Relaxed structures from a DFT study of interstitial Fe in Ga2O3 (C2/m)

They can include metastable forms, forms that only their symmetry keeps from distorting, and reference structures, such as a clean host or a free molecule. Many lattices were held, and may come from another functional.

A supercell with the defect (1 Fe, 36 Ga and 54 O atoms, charge +3, net moment 5 μB), relaxed in r2SCAN:
91
Lattice="0 9.1397 0 7.5287 4.5699 -5.651 -10.8849 0 -5.6579" pbc="T T T"
O -3.699 6.089 -9.909
O -3.678 9.144 -9.887
O -3.678 12.175 -9.887
Ga -2.72 4.56 -9.708
Ga -2.72 7.619 -9.708
Ga -2.666 10.659 -9.599
O 0.326 6.09 -9.18
O -6.025 4.57 -9.148
O -6.025 7.613 -9.148
O 0.228 9.107 -9.082
O -5.936 10.661 -9.081
O 0.228 12.214 -9.082
O -2.151 4.718 -7.878
Ga -0.827 6.089 -7.863
O -2.151 7.46 -7.878
O -2.172 10.66 -7.826
Ga -5.59 4.514 -7.373
Ga -5.591 7.671 -7.373
Ga 0.723 9.124 -7.317
Ga -5.385 10.662 -7.326
Ga 0.723 12.196 -7.317
O -4.42 3.094 -7.075
O 1.795 4.541 -7.078
O -4.661 6.093 -7.129
O 1.794 7.639 -7.077
O -4.42 9.091 -7.075
O 1.705 10.66 -7.066
Ga 3.719 4.498 -6.772
Ga 3.718 7.678 -6.77
Ga -8.643 1.52 -6.75
Ga -2.532 3.024 -6.656
Ga -2.533 9.159 -6.654
Ga 3.604 10.659 -6.685
Ga -8.712 4.54 -6.611
Ga -8.712 7.639 -6.611
Ga -2.99 6.092 -6.457
O -6.76 1.52 -6.052
Fe 1.414 6.089 -6.134
O -0.641 3.105 -6.012
O -6.806 4.536 -5.975
O 5.514 4.578 -5.999
O -0.522 6.09 -6.024
O -6.807 7.644 -5.976
O 5.514 7.601 -5.999
O -0.641 9.076 -6.012
O 5.498 10.66 -5.988
O -8.855 3.024 -5.285
O -2.728 4.591 -5.299
O 3.332 6.091 -5.304
O -2.729 7.593 -5.3
O 3.441 9.147 -5.327
O -8.855 9.157 -5.285
O -2.68 10.661 -5.275
O 3.441 12.174 -5.327
O -8.856 6.091 -5.233
Ga -6.906 3.061 -4.656
Ga -6.905 9.119 -4.656
Ga -0.811 4.547 -4.555
Ga -6.975 6.09 -4.565
Ga 5.311 6.091 -4.628
Ga -0.81 7.636 -4.555
Ga 5.3 9.158 -4.599
Ga -0.785 10.662 -4.589
Ga 5.3 12.164 -4.599
O 1.174 4.665 -4.351
O -5.009 3.034 -4.301
O -5.031 6.089 -4.342
O 1.174 7.514 -4.349
O -5.009 9.145 -4.302
O 1.119 10.659 -4.304
Ga 2.117 3.056 -4.007
Ga -4.083 4.562 -3.954
Ga -4.083 7.618 -3.954
Ga 2.117 9.124 -4.006
Ga -4.036 1.52 -3.948
Ga 2.263 6.089 -3.728
O -1.139 6.092 -3.474
O -1.132 3.045 -3.44
O -1.133 9.138 -3.44
O -3.492 1.519 -2.195
O 2.542 3.079 -2.217
O -3.478 4.612 -2.238
O -3.475 7.564 -2.239
O 2.543 9.099 -2.217
O 2.673 6.088 -2.021
Ga -0.665 3.038 -1.656
Ga -0.729 6.091 -1.663
Ga -0.665 9.143 -1.656
O 0.322 1.521 -1.361
O 0.297 4.584 -1.389
O 0.297 7.598 -1.389

A supercell with the defect (1 Fe, 64 Ga and 96 O atoms, charge +3, net moment 5 μB), relaxed in r2SCAN:
161
Lattice="0 -12.1863 0 10.8849 0 5.6579 -2.7817 -6.0931 11.3065" pbc="T T T"
O -0.325 -7.608 1.413
O -0.293 -4.57 1.399
O -0.325 -1.532 1.412
Ga 0.64 -12.198 1.577
Ga 0.64 -9.129 1.578
Ga 0.703 -6.09 1.673
Ga 0.702 -3.05 1.673
O 3.658 -10.663 2.131
O 3.559 -7.648 2.209
O 3.548 -4.57 2.213
O 3.559 -1.491 2.209
O 1.178 -12.033 3.423
Ga 2.498 -10.665 3.444
O 1.178 -9.295 3.424
O 1.185 -6.122 3.452
O 1.185 -3.017 3.451
Ga 4.067 -7.626 3.972
Ga 4.046 -4.569 3.981
Ga 4.067 -1.512 3.972
O 5.137 -12.216 4.234
O 5.137 -9.108 4.233
O 5.038 -6.095 4.261
O 5.038 -3.044 4.261
Ga 7.067 -12.265 4.5
Ga 7.068 -9.061 4.499
Ga 0.808 -13.732 4.635
Ga 0.808 -7.592 4.636
Ga 6.952 -6.072 4.612
Ga 0.84 -4.569 4.597
Ga 6.952 -3.068 4.612
Ga 0.325 -10.661 4.88
Fe 4.766 -10.661 5.165
O 2.703 -13.623 5.278
O 8.859 -12.172 5.284
O 2.824 -10.663 5.282
O 8.859 -9.153 5.284
O 2.703 -7.702 5.279
O 8.85 -6.087 5.317
O 2.709 -4.57 5.297
O 8.849 -3.053 5.317
O 0.605 -12.167 6.016
O 6.676 -10.663 5.999
O 0.604 -9.157 6.018
O 6.792 -7.603 5.974
O 0.668 -6.115 6.012
O 6.782 -4.57 6.013
O 0.669 -3.024 6.012
O 6.792 -1.537 5.974
Ga 2.531 -12.21 6.741
Ga 8.661 -10.663 6.653
Ga 2.53 -9.116 6.743
Ga 8.654 -7.587 6.694
Ga 2.552 -6.083 6.709
Ga 8.673 -4.57 6.722
Ga 2.552 -3.057 6.709
Ga 8.653 -1.553 6.693
O -1.647 -10.663 6.945
O -1.677 -13.734 7.016
O 4.519 -12.085 6.956
O 10.545 -10.663 7.031
O 4.519 -9.243 6.956
O -1.677 -7.592 7.016
O 4.456 -6.118 7.009
O -1.674 -4.569 7.023
O 4.455 -3.022 7.009
Ga -0.675 -15.244 7.328
Ga 5.471 -13.693 7.299
Ga 5.471 -7.634 7.299
Ga -0.676 -6.081 7.328
Ga 5.436 -4.57 7.307
Ga -0.749 -12.21 7.384
Ga -0.75 -9.116 7.385
Ga 5.611 -10.665 7.574
O 8.22 -12.185 7.801
O 2.189 -10.663 7.831
O 8.22 -9.142 7.801
O 2.203 -13.705 7.858
O 2.203 -7.621 7.858
O 8.314 -6.093 7.882
O 2.192 -4.57 7.858
O 8.315 -3.046 7.881
O -0.202 -15.225 9.101
O 5.907 -13.672 9.086
O -0.202 -12.182 9.116
O -0.202 -9.143 9.117
O 5.906 -7.655 9.086
O -0.202 -6.1 9.101
O 5.91 -4.57 9.078
O 6.037 -10.664 9.276
Ga 2.665 -13.71 9.647
Ga 8.629 -12.246 9.586
Ga 2.617 -10.663 9.646
Ga 8.63 -9.081 9.586
Ga 2.666 -7.616 9.648
Ga 8.823 -6.094 9.649
Ga 2.68 -4.57 9.632
Ga 8.823 -3.046 9.649
O 9.563 -10.663 9.812
O 3.663 -15.226 9.917
O 9.801 -13.659 9.887
O 3.653 -12.169 9.88
O 3.653 -9.158 9.879
O 9.801 -7.667 9.887
O 3.663 -6.1 9.918
O 9.823 -4.57 9.939
Ga -0.551 -16.756 10.244
Ga 5.578 -15.237 10.237
Ga 5.578 -6.09 10.237
Ga -0.574 -13.71 10.265
Ga -0.584 -10.663 10.289
Ga -0.574 -7.614 10.265
Ga 5.529 -12.215 10.357
Ga 5.529 -9.113 10.356
O 1.336 -16.756 10.933
O 7.466 -15.226 10.936
O 1.322 -13.708 10.947
O 1.322 -7.618 10.948
O 7.466 -6.1 10.936
O 7.433 -12.22 10.993
O 1.3 -10.663 10.958
O 7.433 -9.106 10.993
O 5.406 -4.57 11.647
O -0.74 -15.24 11.667
O 5.39 -13.72 11.661
O -0.747 -12.199 11.673
O 5.379 -10.663 11.718
O -0.747 -9.127 11.673
O 5.39 -7.607 11.661
O -0.74 -6.085 11.667
Ga 1.197 -15.208 12.297
Ga 1.197 -6.118 12.297
Ga 7.292 -4.57 12.334
Ga 7.289 -13.722 12.368
Ga 1.131 -12.187 12.37
Ga 7.28 -10.663 12.381
Ga 1.131 -9.139 12.37
Ga 7.289 -7.604 12.367
O 3.08 -15.23 12.683
O 3.04 -12.186 12.668
O 3.04 -9.14 12.668
O 3.081 -6.096 12.683
Ga 4.072 -16.756 12.967
Ga 4.051 -13.696 12.956
Ga 4.023 -10.663 13.001
Ga 4.051 -7.63 12.956
O 6.934 -15.242 13.509
O 6.981 -12.189 13.528
O 6.981 -9.137 13.528
O 6.934 -6.084 13.509
O 4.575 -16.756 14.747
O 4.598 -13.644 14.708
O 4.597 -7.682 14.709
O 4.53 -10.663 14.76
Ga 7.433 -15.238 15.271
Ga 7.399 -12.186 15.315
Ga 7.399 -9.139 15.315
Ga 7.433 -6.087 15.271
O 8.419 -16.755 15.6
O 8.402 -13.71 15.608
O 8.408 -10.662 15.583
O 8.402 -7.614 15.608

A supercell with the defect (1 Fe, 36 Ga and 54 O atoms, charge +3, net moment 5 μB), relaxed in HSE06:
91
Lattice="0 9.1259 0 7.529 4.563 -5.6313 -10.8985 0 -5.6559" pbc="T T T"
O -3.714 6.083 -9.91
O -3.692 9.131 -9.883
O -3.692 12.161 -9.883
Ga -2.743 4.558 -9.706
Ga -2.743 7.609 -9.705
Ga -2.692 10.646 -9.595
O 0.299 6.084 -9.171
O -6.02 4.566 -9.138
O -6.02 7.604 -9.138
O 0.235 9.096 -9.068
O -5.93 10.648 -9.072
O 0.235 12.199 -9.068
O -2.174 4.718 -7.881
Ga -0.855 6.082 -7.863
O -2.173 7.447 -7.88
O -2.207 10.647 -7.825
Ga -5.597 4.51 -7.367
Ga -5.597 7.661 -7.367
Ga 0.719 9.111 -7.305
Ga -5.395 10.648 -7.32
Ga 0.72 12.183 -7.305
O -4.436 3.09 -7.067
O 1.788 4.532 -7.058
O -4.675 6.086 -7.119
O 1.788 7.636 -7.057
O -4.436 9.08 -7.068
O 1.689 10.647 -7.051
Ga -8.664 1.521 -6.762
Ga 3.711 4.493 -6.767
Ga 3.711 7.674 -6.767
Ga -2.546 3.019 -6.656
Ga -2.547 9.15 -6.654
Ga 3.592 10.646 -6.677
Ga -8.733 4.533 -6.616
Ga -8.733 7.634 -6.616
Ga -3.013 6.085 -6.448
O -6.78 1.52 -6.066
Fe 1.409 6.084 -6.124
O -0.657 3.107 -6.019
O -6.825 4.527 -5.988
O 5.502 4.577 -6.002
O -0.526 6.083 -6.037
O -6.825 7.641 -5.989
O 5.502 7.591 -6.002
O -0.657 9.061 -6.018
O 5.49 10.647 -5.989
O -8.875 3.026 -5.289
O -2.744 4.592 -5.297
O 3.318 6.085 -5.286
O -2.745 7.579 -5.297
O -8.876 9.142 -5.289
O 3.438 9.14 -5.312
O -2.69 10.647 -5.267
O 3.438 12.154 -5.311
O -8.871 6.084 -5.229
Ga -6.921 3.06 -4.662
Ga -6.921 9.109 -4.662
Ga -0.823 4.542 -4.555
Ga -6.994 6.084 -4.564
Ga 5.308 6.085 -4.621
Ga -0.823 7.627 -4.555
Ga 5.296 9.148 -4.59
Ga -0.797 10.648 -4.583
Ga 5.296 12.147 -4.59
O 1.168 4.665 -4.353
O -5.046 6.084 -4.35
O 1.168 7.502 -4.352
O -5.023 3.031 -4.308
O -5.023 9.136 -4.309
O 1.109 10.646 -4.31
Ga -4.058 1.521 -3.956
Ga 2.101 3.054 -4.014
Ga -4.108 4.558 -3.963
Ga -4.108 7.61 -3.962
Ga 2.101 9.114 -4.014
Ga 2.248 6.084 -3.722
O -1.13 6.085 -3.477
O -1.123 3.046 -3.441
O -1.124 9.123 -3.441
O -3.509 4.61 -2.254
O -3.508 7.556 -2.254
O -3.522 1.52 -2.207
O 2.515 3.077 -2.229
O 2.516 9.09 -2.229
O 2.646 6.083 -2.024
Ga -0.666 3.037 -1.659
Ga -0.729 6.084 -1.667
Ga -0.666 9.132 -1.659
O 0.311 1.521 -1.368
O 0.287 4.579 -1.39
O 0.287 7.59 -1.391

A supercell with the defect (1 Fe, 36 Ga and 54 O atoms, charge +3, net moment 5 μB), relaxed in PBEsol:
91
Lattice="0 9.148 0 7.5225 4.574 -5.6366 -10.8866 0 -5.6577" pbc="T T T"
O -3.711 6.097 -9.909
O -3.687 9.153 -9.885
O -3.687 12.189 -9.885
Ga -2.734 4.568 -9.707
Ga -2.734 7.626 -9.706
Ga -2.681 10.671 -9.596
O 0.32 6.099 -9.169
O -6.043 4.576 -9.149
O -6.043 7.626 -9.149
O 0.207 9.12 -9.077
O -5.953 10.674 -9.081
O 0.208 12.228 -9.077
O -2.163 4.722 -7.878
Ga -0.839 6.095 -7.856
O -2.162 7.47 -7.876
O -2.176 10.672 -7.826
Ga -5.599 4.52 -7.377
Ga -5.599 7.681 -7.377
Ga 0.71 9.137 -7.314
Ga -5.391 10.674 -7.33
Ga 0.711 12.208 -7.314
O -4.43 3.099 -7.08
O 1.783 4.545 -7.086
O -4.672 6.101 -7.142
O 1.783 7.653 -7.085
O -4.431 9.102 -7.08
O 1.692 10.673 -7.068
Ga -8.649 1.524 -6.76
Ga 3.71 4.507 -6.766
Ga 3.709 7.687 -6.766
Ga -2.543 3.029 -6.66
Ga -2.544 9.17 -6.658
Ga 3.591 10.671 -6.683
Ga -8.72 4.548 -6.625
Ga -8.72 7.647 -6.625
Ga -3.012 6.101 -6.45
Fe 1.402 6.098 -6.16
O -6.766 1.524 -6.055
O -0.653 3.11 -6.012
O -6.814 4.544 -5.981
O 5.505 4.585 -5.994
O -0.53 6.098 -6.015
O 5.505 7.611 -5.994
O -6.815 7.652 -5.982
O -0.653 9.087 -6.012
O 5.488 10.672 -5.983
O -8.862 3.029 -5.296
O -2.74 4.597 -5.301
O 3.319 6.1 -5.305
O -2.741 7.605 -5.302
O -8.862 9.17 -5.297
O 3.429 9.159 -5.327
O -2.692 10.674 -5.279
O 3.429 12.188 -5.327
O -8.865 6.1 -5.246
Ga -6.915 3.068 -4.661
Ga -6.915 9.131 -4.662
Ga -0.821 4.554 -4.553
Ga -6.984 6.099 -4.569
Ga 5.3 6.1 -4.62
Ga -0.821 7.646 -4.553
Ga 5.291 9.169 -4.594
Ga -0.796 10.674 -4.587
Ga 5.291 12.178 -4.593
O 1.16 4.664 -4.354
O -5.036 6.098 -4.356
O 1.16 7.532 -4.353
O -5.017 3.04 -4.308
O -5.017 9.156 -4.309
O 1.11 10.672 -4.307
Ga -4.048 1.524 -3.953
Ga 2.104 3.061 -4.008
Ga -4.097 4.568 -3.955
Ga -4.097 7.628 -3.954
Ga 2.105 9.135 -4.008
Ga 2.234 6.098 -3.739
O -1.157 6.1 -3.477
O -1.151 3.051 -3.444
O -1.153 9.15 -3.444
O -3.494 1.523 -2.203
O 2.544 3.083 -2.223
O -3.475 4.619 -2.247
O -3.473 7.574 -2.246
O 2.545 9.111 -2.223
O 2.672 6.096 -2.036
Ga -0.667 3.043 -1.664
Ga -0.732 6.099 -1.67
Ga -0.668 9.155 -1.665
O 0.316 1.525 -1.371
O 0.291 4.591 -1.401
O 0.29 7.609 -1.403
